Simulation summary

According to PBEsol, a (100)-oriented orthorhombic Ti3MoN2 surface (Imm2) (d_slab = 6.3 Å) (remark: doubtful: it includes the strain energy of another functional's geometry) has a surface energy γ of 2.16 J/m².

At the LDA level, a (010)-oriented orthorhombic FeNiB2 surface (Pmn2_1) (d_slab = 15.3 Å) shows a WF of 4.82 eV.

According to PBEsol, a (11-20)-oriented rhombohedral ZnSiN2 surface (R3m) (d_slab = 7.6 Å) has a conduction band minimum below the vacuum level of 4.34 eV.

According to RPBE, a 2D form of HfTiV2O8 has a ΔEf of -2.49 eV atom⁻¹.

At the PBEsol level, monoclinic Ga3AlO6 (Cm) shows a calculated widest gap in the density of states around EF of 2.645 eV and a calculated energy gap between occupied and unoccupied states of 2.645 eV. In the lab, Al0.5Ga1.5O3 (alloy, monoclinic beta, C2/m) shows a band gap of 5.15 eV (film, XPS energy loss onset).

At the PBEsol level, a substitutional N impurity at the C site (NC) (site 3 of 5) in rhombohedral TaSi4C5 (R3m) (1 out of 20) (remark: doubtful: the average over energy may be far from the value at the Fermi level itself, and can even change the other way) shows a N(E) within ~0.4 eV of EF of 0.254 states/eV per atom.

At the PBE level, the (100) surface of TiVO4 (I-4m2) (5.7 Å film) shows a surface energy γ of 0.49 J/m².

According to PBEsol, bcc Fe (Im-3m) has a lattice parameter along the a axis of 2.787 angstrom, a D_calc of 8.569 g/cm^3, a nearest-neighbor distance averaged over all atoms of 2.413 angstrom and a closest atom–atom distance of 2.413 angstrom. As measured, it has a = 2.86 Å (bcc, 298 K) and a density of 7.85 g/cm³ (α, bcc, 293 K).

According to rev-vdW-DF2, a (001)-oriented η-AuSn4 surface (Ccce) (d_slab = 10.0 Å) has a calculated band gap of 0.00 eV.

At the vdW-DF-cx level, a 2D form of brucite H2MgO2 (P-3m1) (4 layers thick) shows a conduction band minimum below the vacuum level of 1.64 eV.

At the PBE level, a substitutional Br impurity at the Se site (BrSe) in rhombohedral Cd2SSe (R-3m) (25% Br substitution) shows a lattice parameter along the a axis of 3.987 angstrom, a cell parameter along the c axis of 19.61 angstrom, an average distance from the dopant site to its 6 nearest neighbors of 2.955 angstrom and a relative change in volume per atom of 2.025 %.

At the PBEsol level, monoclinic SnGeO4 (C2) shows a frequency of the highest optical mode at Γ in the computed cell of 897.9 1/cm.